Computed values

Calculations on sodium iodide (space group P63/mmc) with r²SCAN yield a volume of 33.7 Å^3/atom. In experiments on NaI (Fm-3m), the volume is 33.90 Å³/atom (diffraction).

With r²SCAN, we obtain for GaYN2 (space group Fdd2) a crystallographic density D_x of 5.94 g/cm^3 and a cohesive energy per atom of 5.20 eV atom⁻¹.